First-principles data

We ran rSCAN on SrNiCuSi [R3m] and found that its density of states within about 0.2 eV of the Fermi level is 0.429 states/eV per atom and its mean Fermi velocity is 5.810 10⁵ m/s.
When monoclinic SnPt$_3$S$_3$Se$_5$ [Pm, no. 6] (+1% (001) biaxial strain) is calculated with r2SCAN+D3(BJ), the energy relative to the unstrained cell is 2.266 meV/atom and the mean in-plane stress, positive in tension is 1.677 GPa.
We ran r2SCAN+D3(BJ) on orthorhombic Cl [Pbca, no. 61] (P = 8 GPa) and found that its volume is 19.9 Å³ per atom. As measured, Cl (Cmce) at ambient pressure has a volume of 27.89 Å³/atom (55 K, diffraction).
When tetragonal HfFeCoSi [P4$_2$22, no. 93] is calculated with PET-OMat-S (machine-learned potential), the bulk modulus is 176 GPa.
We ran WC on La2NiPtO6 [C2/m] (spins parallel) and found that its net magnetic moment is 0.20 μB per atom.
When tetragonal In$_2$GaAlS$_4$ [I-4, no. 82] is calculated with TASK, the hole mass (harmonic mean over directions) is 0.614 m_e.
When tetragonal CsK$_2$AsO$_4$ [I-42m, no. 121] (+0.5% [110] uniaxial strain) is calculated with DFT (PBEsol), the energy relative to the unstrained cell is 0.017 meV/atom and the uniaxial stress, positive in tension is 0.067 GPa.
When NaGdRuH6 [F-43m] is calculated with DFT (r2SCAN) (remark: doubtful), the hole mass (harmonic mean over directions) is 6.209 m_e.
We ran WC on tetragonal FeAs [I4$_1$md, no. 109] (remark: doubtful: it includes the strain energy of another functional's geometry) and found that its formation energy is 0.07 eV per atom. Experiment gives FeAs (westerveldite, Pnma) a formation enthalpy of -0.2255 eV/atom (298.15 K).
We ran rev-vdW-DF2 on LiSbO2 [P21/m] (remark: without LO-TO splitting) and found that its highest zone-center phonon frequency is 672 cm⁻¹.
When C5H4F2OS2 [C2/c] is calculated with r2SCAN+rVV10 (remark: doubtful), the hole mass (harmonic mean over directions) is 3.574 m_e.
We ran PET-MAD-S 1.6 (machine-learned potential) on rhombohedral In$_4$AlN$_4$Sb [R3m, no. 160] (-1% (0001) biaxial strain) and found that its energy relative to the unstrained cell is 2.714 meV/atom and its mean in-plane stress, positive in tension is -2.436 GPa.
When trigonal Ca$_2$TeF$_2$ [P-3m1, no. 164] is calculated with DFT (PBEsol), the mean electron effective mass is 0.53 electron masses.
We ran hybrid DFT (HSE06) on Ru2PtAl4 [R-3m] and found that its lowest optical phonon at the zone centre (negative if imaginary) is 118.9 cm⁻¹.
We ran PET-OMat-S (machine-learned potential) on tetragonal B$_7$NSb$_6$ [I-4m2, no. 119] and found that its formation energy is 0.57 eV per atom.
When Zn4S2SeTe [I-42m] is calculated with DFT (r2SCAN), the hole mass (harmonic mean over directions) is 0.320 m_e.
When hexagonal PtO [P6$_3$mc, no. 186] is calculated with DFT (r2SCAN), the density of states within about 0.2 eV of the Fermi level is 0.642 states/eV per atom, the mean Fermi velocity is 4.204 10⁵ m/s and the energy relative to the P42/m structure is 476.9 meV/atom.
When tetragonal CaSi$_4$O$_4$ [I4$_1$/amd, no. 141] is calculated with DFT (PBEsol) (remark: doubtful: two programs disagree under PBEsol), the formation energy is -1.16 eV per atom.
When rhombohedral Pd$_6$BiAs [R-3m, no. 166] (+0.75% [0001] uniaxial strain) is calculated with MACE-MPA-0 (machine-learned potential), the volume is 16.9 Å³ per atom.
We ran hybrid DFT (HSE06) on Hf6CoSe2 [P-62m] (remark: without LO-TO splitting) and found that its highest zone-center phonon frequency is 226 cm⁻¹.
We ran HSE06+BSE on chalcopyrite BeGeN$_2$ and found that its refractive index at 589 nm with excitons is 2.295.
We ran rev-vdW-DF2 on ZrS2 [P63mc] (+1% biaxial strain in the (0001) plane) and found that its mean electron effective mass is 0.69 electron masses.
We ran DFT (r2SCAN) on Mo4W5 [P-3m1] (on the lattice of Ta4W5) and found that its mean distance to the nearest neighbour is 2.784 Å and its mean distance from the Mo site to its 14 nearest neighbours is 2.973 Å.
We ran TPSS on hexagonal Ru$_9$Co [P-6m2, no. 187] and found that its net magnetic moment is 0.14 μB per atom.